Calculated properties

With DFT (PBEsol), we obtain for monoclinic HfZr₅N₆ (P2/m) (remark: without LO-TO splitting) a highest-frequency Γ mode without LO–TO splitting of 520 1/cm. Calculations on TiWO5 (Pmn21) (+1.5% biaxial strain in the (100) plane) with PET-OMat-S (machine-learned potential) yield a volume per atom of 14 A^3/atom. Experiment gives unstrained Ag2S (P21/c) a band gap of 1.14 eV. Calculations on Ag2S (Cmcm) (+2.4% biaxial strain in the (100) plane) with PBE0 yield a calculated energy band gap of 2.5 eV. With PET-OMat-S (machine-learned potential), we obtain for tetragonal Y₂Co₂AlAs (P4mm) a bulk modulus of 68 GPa. Calculations on monoclinic Cd₄SeSTe₂ (Pm) (+1.2% biaxial strain in the (001) plane) with r2SCAN meta-GGA yield a calculated min. direct gap of 0.464 eV. With MACE-MPA-0 (machine-learned potential), we obtain for a 2D sheet of indium monosulfide (-1.5% uniaxial strain in its plane, at right angles to a shortest lattice vector) a strain energy per atom of 1.410 meV atom⁻¹ and a uniaxial stress (tension positive) of -0.886 N/m. Calculations on orthorhombic iron(III) tantalate (F222) with DFT (PBEsol) yield a first-shell Fe bond distance (max.) of 2.111 Å. With PET-OMAD-S (machine-learned potential), we obtain for hexagonal NbZrN₂ (P6̄m2) (remark: without LO-TO splitting) a highest-frequency Γ mode without LO–TO splitting of 637 1/cm. With rev-vdW-DF2, we obtain for monoclinic AlBSb₂ (C2/m) a volume per atom of 23 A^3/atom. Calculations on tetragonal CaCdSn₆S₈ (P4̄2m) (on the lattice of CaCdZn6S8) with rSCAN yield an average DOS within approximately ±0.4 eV of the Fermi level of 0.437 states/eV per atom. Calculations on wurtzite SiGe (P63mc) (at 2 GPa) with DFT (PBEsol) yield a volume per atom of 21 A^3/atom. Calculations on monoclinic InGa₃N₄ (Pm) (+1% uniaxial strain along [010]) with GFN1-xTB (tight binding) yield a volume per atom of 14 A^3/atom. Calculations on trigonal Cd₂STe (P3m1) with DFT (PBE) yield a cell parameter a of 4.438 Å, a c lattice constant of 7.286 Å, a ρ of 5.137 g/cm³ and a mean nearest-neighbour (NN) spacing of 2.648 Å. With DFT-LDA, we obtain for rhombohedral magnesium germanium nitride (R3m) (+1% biaxial strain in the (0001) plane) a volume per atom of 12 A^3/atom. With DFT (PBE), we obtain for trigonal MnZnSe₂ (P3m1) a largest on-site spin moment of 4.240 μ_B. With PET-OMat-S (machine-learned potential), we obtain for Pd2GeSi (Pmm2) a heat of formation of -0.4 eV per atom. Calculations on orthorhombic titanium orthosilicate (Cmmm) (+3% biaxial strain in the (001) plane) with GW (G0W0 from PBE) yield a calculated energy band gap of 2.9 eV. Calculations on a 2D sheet of carbon (-2.4% biaxial strain in its plane) with DFT-LDA yield an electron work function of 4.4 eV. Calculations on orthorhombic Ga₂B₃N₄As (Imm2) with HSE03 yield a calculated energy band gap of 1.2 eV. Calculations on 4H-germanium carbide (P6₃mc) (-1% biaxial strain in the (0001) plane) with LDA+SOC yield a calculated energy band gap of 2.1 eV. In the lab, MgF2 (P42/mnm) shows a band gap of 12.2 eV. Calculations on rutile magnesium fluoride with PBE+U yield a calculated energy band gap of 6.6 eV. With PET-MAD-S 1.6+D3(BJ) (machine-learned potential), we obtain for tetragonal BaLiAgGeSe₄ (I4̄) a volume per atom of 26 A^3/atom. With r2SCAN meta-GGA, we obtain for SbNbO4 (Pna21) (remark: without LO-TO splitting) a highest-frequency Γ mode without LO–TO splitting of 901 1/cm. With MACE-MPA-0 (machine-learned potential), we obtain for trigonal AgCuSnBi (P3m1) a heat of formation of 0.1 eV per atom. With PBE+SOC, we obtain for cubic Cs₂HgTe (Fm3̄m) a calculated min. direct gap of 1.866 eV. Experiment gives unstrained WS2 (P63/mmc) a smallest direct gap of 2.0 eV (300 K, A exciton transition energy, exciton binding not added). With PBE+D3(BJ), we obtain for WS2 (P63/mmc) (+3.6% biaxial strain in the (0001) plane) a calculated min. direct gap of 1.410 eV. With revTPSS, we obtain for tetragonal AgCo₂Ni (P4mm) an average DOS within approximately ±0.2 eV of the Fermi level of 0.942 states/eV per atom, an average vF of 3.087 10⁵ m/s, a spin polarization ratio near the Fermi energy of -65.49 % and a largest on-site spin moment of 1.770 μ_B. In the lab, HfO2 (Fm-3m) shows a volume of 11.15 Å³/atom (diffraction). Calculations on c-hafnium oxide with DFT (PBEsol) yield a volume per atom of 11 A^3/atom. Calculations on FeBiAsS (P4/nmm) with SevenNet-l3i5 (machine-learned potential) yield a volume per atom of 18 A^3/atom. Calculations on GeSiO4 (Cmmm) with HSE03 yield a calculated min. direct gap of 4.823 eV. With GFN1-xTB (tight binding), we obtain for monoclinic NbW₃S₂Se₆ (Pm) a bulk modulus of 54 GPa. Calculations on cubic MgFe₆O₈ (Fm3̄m) with PBE+U yield a cell parameter a of 9.412 Å.